crystal, space group, system, theory, remark, volume per atom [Å³/atom], expt.
BaNiPF, P4/nmm, -, MACE-MPA-0 (machine-learned potential), doubtful: it relaxed to a cell whose proportions differ from the given one's by over 8%, 19.4, -
YScO₃ (yttrium scandate), Imma, -, MACE-MPA-0 (machine-learned potential), -, 12.9, -
Al₆PAs₄Sb, Pmm2, -, PBEsol, -, 23.5, -
KIBr2, R-3m, -, PBEsol, -, 48.1, -
RuAl7, P4/mmm, -, LDA, -, 14.8, -
Na₂PtO₂, P3̄m1, -, r²SCAN, -, 16.4, Na2PtO2 (Immm): volume = 13.71 Å³/atom (diffraction)
half-Heusler TiPtGe, -, -3% (110) biaxial strain, SCAN+rVV10, -, 16.4, -
SnSSe, I4₁md, -, PBEsol, -, 24.8, -
Ca₂MgO₃, Immm, -, mBEEF, -, 12.6, -
MgZnRb2F6, Fm-3m, -, r²SCAN, -, 13.6, -
CaBi₂O₆, P3̄1m, -, LDA, -, 14.2, -
AuCu₂In, P4/mmm, -, r²SCAN, -, 15.3, -
NbB₄, P6₃/mmc, -, LDA, -, 8.5, -
ZnHgSe2, P3m1, -, PBEsol+U+D4, -, 25.1, -
Sn₂Te, P6₃/mmc, -, r²SCAN, -, 30.5, -
BaSrPt2Ge6, Amm2, -0.5% uniaxial strain along [001], r2SCAN+SOC, -, 21.1, -
TaCo₂Sb₂, P3̄m1, -, PBEsol, -, 19.8, -
ZrAuAl, F-43m, +1% biaxial strain in the (001) plane, PET-OMat-S (machine-learned potential), -, 21.3, -
LaAuO₃, P2₁/m, -, SevenNet-l3i5+D3(BJ) (machine-learned potential), -, 15.8, LaAuO3 (Pbcm): volume = 15.02 Å³/atom (diffraction)
WNi₄, I4/m, -2.4% uniaxial strain parallel to [110], PET-OMAD-S (machine-learned potential), -, 11.2, unstrained WNi4 (I4/m): volume = 11.67 Å³/atom (diffraction)
Zr₂CN, P3m1, -, HSE06, -, 12.4, -
Cu₂HgSnSe₃Te, Cm, -1.5% (010) biaxial strain, r2SCAN+D3(BJ)-ATM, -, 25.3, -
Sc₂MgO₄, R3m, -, SCAN+rVV10, -, 12.1, -
Y₆Sb₃Te₂Se, C2/m, -, OFR2, -, 27.8, -
CuSc₃P₂Te₂, P4̄m2, -, r²SCAN, -, 26.2, -
nickel orthosilicate spinel, -, +0.8% (110) biaxial strain, SevenNet-0 (machine-learned potential), -, 9.7, "unstrained Ni2SiO4 (Fd-3m): volume = 9.30 Å³/atom (296 K, diffraction)"
Cd7ZnTe8, P3m1, -, PBEsol, -, 33.4, -
InZn₂, R3̄m, -, r2SCAN+SOC, -, 20.5, -
InBiSe2, R3m, -, PBE0, -, 30.3, -
KNa2Au3BiSb, R3m, -, PET-OMat-S+D3(BJ) (machine-learned potential), -, 25.6, -
alpha-silver gallium oxide, R3̄m, -, r²SCAN, -, 12.0, "AgGaO2 (Pna21): volume = 13.59 Å³/atom (293 K, diffraction)"
Na₄AuIBrCl, P2/m, -0.8% uniaxial strain parallel to [001], PBEsol, -, 26.6, -